WIr2 (space group C2/m)
functional: r2SCAN
density: 21.56 g/cm³
cohesive energy: 7.73 eV/atom
states at Fermi level: 0.516 per eV per atom

Pd4PtSbP (space group P4/mmm)
functional: r2SCAN
theoretical band gap: 0.0 eV

cubic FeNiAl2 (space group #225)
functional: r2SCAN
formation energy: -0.4 eV per atom
experimental value: AlFe0.5Ni0.5 (alloy, Pm-3m): formation enthalpy -89 kJ/mol (high-temperature direct synthesis calorimetry)

Si: the Si(001) surface with 1 N, 2 O and 2 H added, structure 251ba1
functional: our DFT code (PBEsol)
energy from the start: -1.84 eV

V2Au6AlC (space group P2/m), no spin
functional: r2SCAN
volume: 15 Å³ per atom

Li2Sr3Rh7 (space group R-3m), (10-11) surface
functional: r2SCAN
surface energy: 1.2 J/m²

H3C–Si–O–Si–OH dimers at −2% strain
functional: PBE
strain and crowding energy: 0.23 eV per dimer
ionisation energy: 3.96 eV

Ca in 10 nm of Ga26In10N36
functional: VASP (PBE+U)
level above the valence edge: 0.5207 eV
log10 of the SRH lifetime: -3.90 s
log10 of the internal quantum efficiency at 10 A/cm²: 1.93 %

tetragonal BaRh2P2 (space group #139)
functional: PBE
volume: 20 Å³ per atom

γ′-Ni3Al (space group Pm-3m), no spin
functional: PBE
theoretical band gap: 0.0 eV
experimental value: Ni3Al (Cu3Au type, Pm-3m): band gap 0 eV (a metal, no gap)

orthorhombic NiThN2 (space group #63)
functional: r2SCAN
density: 9.71 g/cm³
energy above competing phases: 52 meV/atom
cohesive energy: 6.08 eV/atom
states at Fermi level: 0.35 per eV per atom

tetragonal Th3Ga2 (space group #127), (100) facet
functional: PBE
work function: 3.4 eV

rhombohedral Li3InO3 (space group #148)
functional: HSE06
theoretical band gap: 4.8 eV

monoclinic Ba2Zn2ClF7 (space group #11)
functional: r2SCAN
density: 5.02 g/cm³
energy above competing phases: 0 meV/atom
cohesive energy: 4.47 eV/atom

BaCuP (space group P63/mmc), (10-12) surface
functional: r2SCAN
surface energy: 0.6 J/m²

rhombohedral Na4Sn2Si3O12 (space group #167)
functional: r2SCAN
magnetic moment: 0.0 μB per atom

Tm(SeO3)Cl (space group Pnma)
functional: r2SCAN
remark: 4f moments left out
magnetic moment: 0.0 μB per atom

ZnBe2O3 (space group Cmc21)
functional: HSE06
theoretical least direct gap: 5.79 eV

hexagonal HoRu3B2 (space group #191)
functional: r2SCAN
remark: 4f moments left out
magnetic moment: 0.0 μB per atom

SnMe3(OCH2CF3), 250 °C
functional: B3LYP-D3(BJ) saddle energies with OrbMol vibrations in transition-state theory
log10 of the selectivity for oxide: 1.03

rock salt ZrC (space group #225), (100) facet
functional: r²SCAN+rVV10
surface energy: 2.0 J/m²
experimental value: ZrC (Fm-3m): mean surface energy 0.9 J/m²

AcPdGe (space group P63/mmc)
functional: r2SCAN
magnetic moment: 0.0 μB per atom

gurimite (Ba3V2O8)
functional: DD-r²SCANH with spin-orbit coupling
excess of the least direct gap over the band gap by DD-r2SCANH: 0.18 eV

orthorhombic HgUO4 (space group #65), (010) facet
functional: r²SCAN+rVV10
surface energy: 0.5 J/m²